At the GAM level, Ga₂Al₄P₃As₃ (P3m1) shows a C13 of 26.76 GPa, a C33 of 157.8 GPa, a C44 of 38.68 GPa, a Poisson's ratio (Voigt–Reuss–Hill average) of 0.226, a calculated Vickers hardness (empirical relation) of 7.051 GPa and a longitudinal sound velocity vl (polycrystalline) of 6.133 km s⁻¹.

According to rev-vdW-DF2, Pb₂SnI₆ (R-3m) has an electron effective mass m* of 0.34 mₑ.

At the WC level, Ba₂FeTaO₆ (Fm-3m) (parallel magnetic moments) shows a calculated bandgap of 0.2 eV.

According to DFT-PBEsol, Pd₃Sn (P6₃/mmc) has a volume of 16 Å³/atom. In the lab, Pd3Sn (Pm-3m) shows a volume of 15.61 Å³/atom (diffraction).

According to hybrid DFT (HSE06), Hg₂MgSTe₂ (I-4m2) ((110)-plane biaxial strain: -0.5%) has a relative change in the (110) interplanar spacing of 0.671 %.

At the SCAN level, Hf₂CAs (P6₃/mmc) (+2% (0001) biaxial strain, out-of-plane dimension fixed) shows an electronic density of states near the Fermi level (within about 0.2 eV) of 0.428 states/eV per atom.

At the hybrid DFT (HSE06) level, CoNiMn₂ (P-6m2) (at the lattice parameters of CoNiPt₂) shows a calculated bandgap of 0.0 eV.

At the DFT-PBEsol level, Nb₂WCo₅Ni₄ (Pmm2) shows an electronic density of states near the Fermi level (within about 0.4 eV) of 0.648 states/eV per atom and a spin polarization near the Fermi level of -2.80 %.